DFT results

Formula; Space group; Case; Method; Result; observed
hcp titanium; -; -; r²SCAN; density of states within about 0.2 eV of the Fermi energy 0.906 states/eV per atom; -
tetragonal GeSn3O8; #115; -; GGA-PBEsol; "density ρ 5.942 g/cm³; mean nearest-neighbour (NN) spacing 1.988 Å; cell parameter a 3.946 Å; unit cell dimension c 9.993 Å; mean distance between the tin site and the 4 closest atoms 2.041 Å"; -
Sn2GeSi3N8; Pm; -3% biaxial strain in the (010) plane, other dimensions held; PBE0@PBE; calculated direct band gap 4.251 eV; -
Li2TaNbO6; R3; -; GGA-PBEsol; cell volume per atom 10.5 A^3/atom; -
rock-salt niobium carbide; #225; -; r²SCAN; cell volume per atom 11.2 A^3/atom; volume 11.16 Å³/atom (diffraction)
titanium dioxide-B; -; +1.2% isotropic strain within the (010) plane; Buckingham (force field); "strain energy 3.960 meV per atom; mean biaxial stress (tension positive) 4.326 GPa"; -
trigonal InGaAlP3; #156; -; GGA-PBEsol; cell volume per atom 21.9 A^3/atom; -
Zn4Sn2SiGeN8; P1; -2% biaxial strain in the (001) plane; PBE0@PBE; calculated VBM–CBM gap 3.20 eV; -